- monoclinic Mn₂CrF₆ (P2₁): r²SCAN+rVV10 energy of formation -2.84 eV per atom
- zircon-type NpSiO₄: GGA-PBE density 7.04 g/cm³, energy above competing phases 72 meV/atom, cohesive energy 6.58 eV/atom
- rhombohedral Rb₂CuInBr₆ (R3): r²SCAN+rVV10 volume 31.3 Å³ per atom
- tetragonal TiFeAs (P4/nmm): r²SCAN largest atomic moment 2.63 μB, magnetisation 0.00 T, size of the spin polarisation at Fermi level 0.0 %, lead of parallel spins over the best other order -34 meV per magnetic atom
- triclinic RbHSO₄·H₂O (P1): HSE computed least direct gap 7.33 eV
- triclinic Li₂PbGeI₆ (P-1): r²SCAN volume 37.5 Å³ per atom
- monoclinic Tl₇CuF₉ (C2/m): r²SCAN volume 20.3 Å³ per atom
- cubic EuGa (Pm-3m): GGA-PBE volume 26.3 Å³ per atom [measured: EuGa (P-1): volume = 27.53 Å³/atom (diffraction)]